Ca7Sn2GeN2 (Cmmm), neutral Sn-on-Ca antisite (site 1 of 4), 24-atom cell by r2SCAN+SOC -> average DOS within approximately ±0.4 eV of the Fermi level 0.189 states/eV per atom
Ni7Pt4Fe5 (No. 47), Zn_Ni center (site 1 of 5), 14.3% Zn-doped by vdW-DF2 -> average DOS within approximately ±0.4 eV of the Fermi level 0.832 states/eV per atom, spin polarization near E_F -54.20 %, total magnetization of the cell 19.27 μ_B, maximum local spin moment 2.894 μ_B
W3Ta2 (No. 123) by r2SCAN+SOC -> average DOS within approximately ±0.4 eV of the Fermi level 0.593 states/eV per atom
InNb2Hf2 (No. 139), Sn_In center, 1 out of 5 by MS-PBEl -> average DOS within approximately ±0.4 eV of the Fermi level 0.867 states/eV per atom
Ga4CaSr (No. 216), Na_Sr center, 25% Na-doped by DFT (PBEsol) -> average DOS within approximately ±0.4 eV of the Fermi level 0.447 states/eV per atom
FeMoO4 (F-43m), neutral Mo-on-Fe antisite, 24-atom cell by DFT (PBEsol) -> average DOS within approximately ±0.4 eV of the Fermi level 0.454 states/eV per atom, spin polarization near E_F -53.75 %, total magnetization of the cell 11.84 μ_B, maximum local spin moment 3.137 μ_B
Pt5Cu4 (P1) by HSE03 -> average DOS within approximately ±0.4 eV of the Fermi level 0.580 states/eV per atom
ErPdCu4 (F-43m), Zn substituting for Pd, 1 in 4 by DFT (r2SCAN) (remark: doubtful: the cells may be in different spin or electronic states, so their differences needn't come from the stated change) -> average DOS within approximately ±0.4 eV of the Fermi level 0.593 states/eV per atom, spin polarization near E_F -23.09 %, total magnetization of the cell 12.37 μ_B, maximum local spin moment 2.988 μ_B
PtSeTe (No. 156), Pt_i (q = 0) center, 45-atom host supercell by HSE06+D3(BJ) -> average DOS within approximately ±0.4 eV of the Fermi level 0.297 states/eV per atom
MgLa2Al7 (P-4m2), Si substituting for Al (site 2 of 5), 1 in 28 by DFT (PBEsol) -> average DOS within approximately ±0.4 eV of the Fermi level 0.475 states/eV per atom
RuKO3 (No. 166) by AM05 -> average DOS within approximately ±0.4 eV of the Fermi level 0.368 states/eV per atom
MoTaSe4, Mo_Ta (q = 0) center in a sheet, 36-atom host supercell by hybrid DFT (HSE06) -> average DOS within approximately ±0.4 eV of the Fermi level 0.307 states/eV per atom
full-Heusler FeCo2Si by OFR2 -> average DOS within approximately ±0.4 eV of the Fermi level 0.875 states/eV per atom, spin polarization near E_F -63.66 %, maximum local spin moment 2.867 μ_B; vs experiment: ordered moment 2.6 μB (L2_1 full Heusler, for Fe, 300 K, XMCD at L2)
Fe2Nb (No. 227), Va_Nb (q = 0) center, 24-atom host supercell by BEEF-vdW -> average DOS within approximately ±0.4 eV of the Fermi level 1.160 states/eV per atom, spin polarization near E_F 0.70 %, total magnetization of the cell 24.15 μ_B, maximum local spin moment 1.892 μ_B
Ir2La3 (No. 148), Ba_La center (14-fold site), 1 out of 18 by hybrid DFT (HSE06) -> average DOS within approximately ±0.4 eV of the Fermi level 0.608 states/eV per atom
Mo8W2Nb (No. 12) by DFT (PBEsol) -> average DOS within approximately ±0.4 eV of the Fermi level 0.567 states/eV per atom
AuFe4V (No. 216) by DFT (r2SCAN) (remark: doubtful) -> average DOS within approximately ±0.4 eV of the Fermi level 0.576 states/eV per atom, spin polarization near E_F -49.05 %, maximum local spin moment 2.683 μ_B
In2Ag2Au (No. 42) by MS2 -> average DOS within approximately ±0.4 eV of the Fermi level 0.300 states/eV per atom
TiAl3-type Pd3In (I4/mmm), W substituting for In, 1 in 8 by r2SCAN+SOC -> average DOS within approximately ±0.4 eV of the Fermi level 0.463 states/eV per atom
Pt5NiAs (Pmmm), Sb substituting for As, 1 in 4 by DFT (r2SCAN) (remark: doubtful: the cells may be in different spin or electronic states, so their differences needn't come from the stated change) -> average DOS within approximately ±0.4 eV of the Fermi level 0.680 states/eV per atom, maximum local spin moment 1.271 μ_B
GaPt8 (No. 139), Ag_Pt center (next to 2 Ga and 10 Pt), 1 out of 24 by DFT (PBEsol) -> average DOS within approximately ±0.4 eV of the Fermi level 0.929 states/eV per atom
AlMo5Nb6 (No. 12) by r2SCAN+SOC -> average DOS within approximately ±0.4 eV of the Fermi level 0.616 states/eV per atom
Bi2InPd7Te2 (No. 139), In_Te (q = 0) center, 24-atom host supercell by DFT (PBEsol) -> average DOS within approximately ±0.4 eV of the Fermi level 0.391 states/eV per atom
MgSrBa2O (No. 123), Ba_Mg (q = 0) center, 30-atom host supercell by DFT (r2SCAN) -> average DOS within approximately ±0.4 eV of the Fermi level 0.761 states/eV per atom